Computed values

Compound	Space group	Case	Method	Remark	Result	measured
cubic In$_{4}$Pd$_{4}$Eu$_{3}$	I-43m	-	DFT-PBEsol	-	atomic volume 24.0 Å³ per atom	-
trigonal Zn$_{2}$HgCd$_{5}$Se$_{8}$	P3m1	+1% uniaxial strain along [0001]	SevenNet-l3i5+D3(BJ) (machine-learned potential)	-	elastic strain energy 0.500 meV per atom; axial stress under uniaxial loading (tensile positive) 0.589 GPa	-
trigonal SnTaS$_{2}$Se$_{2}$	P3m1	-	PBE+D3(BJ)	-	electronic DOS in a window of about ±0.2 eV centered on the Fermi energy 0.483 states/eV per atom	-
hexagonal Bi$_{3}$InSc$_{2}$	P-6m2	-	DFT-PBEsol	-	electronic DOS in a window of about ±0.2 eV centered on the Fermi energy 0.516 states/eV per atom	-
Zr2WMoN4	Cm	-1% biaxial strain in the (001) plane	DFT-PBEsol	-	atomic volume 10.8 Å³ per atom	-
trigonal SnEuN$_{2}$	P3m1	-	SCAN	-	atomic volume 17.8 Å³ per atom	-
Al3PNSb	Imm2	-	PBE+D4	-	formation enthalpy -0.38 eV/atom	-
tetragonal Sn$_{2}$LaKO$_{6}$	P4/mmm	+2% uniaxial strain along [001]	DFT-PBEsol	-	average strain perpendicular to the loading direction -0.482 %	-
orthorhombic V$_{2}$WHfO$_{8}$	Pmmm	-	DFT-PBE	-	theoretical electronic band gap 0.00 eV	-
orthorhombic VW$_{3}$S$_{8}$	Pmm2	-	GFN1-xTB (tight binding)	-	electronic DOS in a window of about ±0.4 eV centered on the Fermi energy 0.382 states/eV per atom; Hill shear modulus 29.01 GPa; Hill Young's modulus E$_{H}$ 74.10 GPa; Poisson's ratio (Voigt–Reuss–Hill average) 0.277	-
monoclinic AlB$_{7}$N$_{8}$	Cm	at 2 GPa	PBE+D3(BJ)	-	atomic volume 9.1 Å³ per atom	-
monoclinic Ga$_{7}$InP$_{5}$As$_{3}$	Cm	-	DFT-PBE	-	lattice parameter a 26.20 Å; unit cell dimension b 3.995 Å; cell length c 6.925 Å; density 4.519 g/cm3; mean distance to the closest neighbouring atom 2.412 Å; angle between the a and c axes of the conventional cell 95.05 degrees	-
AgInAu2Sn	P3m1	at 4 GPa	DFT-PBE	-	electronic DOS in a window of about ±0.2 eV centered on the Fermi energy 0.320 states/eV per atom	-
zinc-blende mercury telluride	-	-	DFT-PBE	-	Hill shear modulus 12.50 GPa; Hill Young's modulus E$_{H}$ 33.45 GPa; stiffness matrix element C11 43.81 GPa; stiffness matrix element C12 29.86 GPa; stiffness matrix element C44 18.46 GPa; Poisson's ratio (Voigt–Reuss–Hill average) 0.338	shear modulus = 14.6 GPa (290 K, Hill average from single-crystal stiffnesses), Young's modulus = 39.4 GPa (290 K, Hill average from single-crystal stiffnesses), C11 = 53.6 GPa (zinc blende, 300 K), C12 = 38.1 GPa (zincblende, 290 K), C44 = 20.4 GPa (single crystal, 290 K), Poisson's ratio = 0.344 (isotropic average of measured elastic constants)
rhombohedral V$_{3}$CrPb$_{4}$O$_{13}$	R3m	-	PBE+U	-	largest local spin magnetic moment μ$_{spin}$ 2.890 Bohr magnetons	-
trigonal InScYN$_{3}$	P3m1	-3% uniaxial strain along [0001]	DFT-PBEsol	-	atomic volume 12.5 Å³ per atom	-
monoclinic MoW$_{2}$Si$_{6}$	C2/m	-4.5% biaxial strain in the (001) plane	PET-OMAD-S (machine-learned potential)	-	atomic volume 12.5 Å³ per atom	-
Al4Nb3C6	R-3m	-	PET-OMat-S (machine-learned potential)	-	stiffness matrix element C44 132.9 GPa	-
tetragonal CuCoTi$_{2}$	P4/mmm	-	PET-OMat-S (machine-learned potential)	without LO-TO splitting	highest optical phonon frequency at Γ 293 1/cm	-
tetragonal ZrSi$_{3}$O$_{8}$	P-4m2	at 6 GPa	DFT-PBE	-	atomic volume 19.3 Å³ per atom	-
AsSbSTe$_{2}$	-	2D form	r2SCAN+D3(BJ)	doubtful	valence band maximum below the vacuum level 5.86 eV	-
hexagonal Ir$_{3}$LaGeSi	P6$_{3}$/mmc	-	DFT-r2SCAN	-	theoretical electronic band gap 0.00 eV	-
cubic ZrOSe	F-43m	-	DFT-PBE	-	formation enthalpy -1.45 eV/atom	-
MgZn3O4	P3m1	-	DFT-PBEsol	-	directionally averaged hole effective mass (harmonic mean) 0.719 m_0	-
monoclinic W$_{2}$Ta$_{3}$C$_{5}$	C2/m	-	PET-OMat-S (machine-learned potential)	-	compression modulus 323 GPa	-
PdNiAu2Sn4	P-3m1	-	DFT-PBEsol	-	atomic volume 20.0 Å³ per atom	-
orthorhombic TaSbO$_{5}$	Cmcm	-	HSE06@PBE	-	theoretical lowest direct band-gap energy E$_{dir}$ 2.644 eV	-
tetragonal SrMgO$_{4}$	I422	-	DFT-PBEsol	-	density 4.242 g/cm3; mean distance to the closest neighbouring atom 1.803 Å; lattice parameter a 4.750 Å; cell length c 6.105 Å; mean distance d$_{avg}$ of the 8 nearest atoms from the Mg site 2.457 Å	-
Hf3ZrO8	P-4m2	+2% biaxial strain in the (100) plane	WC	-	theoretical lowest direct band-gap energy E$_{dir}$ 4.295 eV	-
cubic silver selenide	Fm-3m	-	PET-OMat-S (machine-learned potential)	-	formation enthalpy -0.04 eV/atom	Ag2Se (P212121): formation enthalpy = -43 kJ/mol (298 K, thermochemical tables)
trigonal NbWS$_{3}$Se	P3m1	on the lattice of WVS3Se	DFT-r2SCAN	-	theoretical electronic band gap 0.00 eV	-
WSSe	-	2D form, -1.6% biaxial strain in its plane	HSE06@PBE	-	theoretical lowest direct band-gap energy E$_{dir}$ 2.445 eV	-